How well do first-principles methods describe CdF2 (Fm-3m)?

### Lattice thermal conductivity at 300 K
| source | value | notes |
|---|---|---|
| Boltzmann equation in PET-MAD, on a structure that the potential relaxed and DFT didn't, by the Boltzmann equation in a learned potential | 4.68 W/(m K) | calculated |
| expt. | 4.4 W/(m K) | thermal conductivity, 300 K, steady-state longitudinal heat flow |
| expt. | 4.3 W/(m K) | thermal conductivity, 300 K |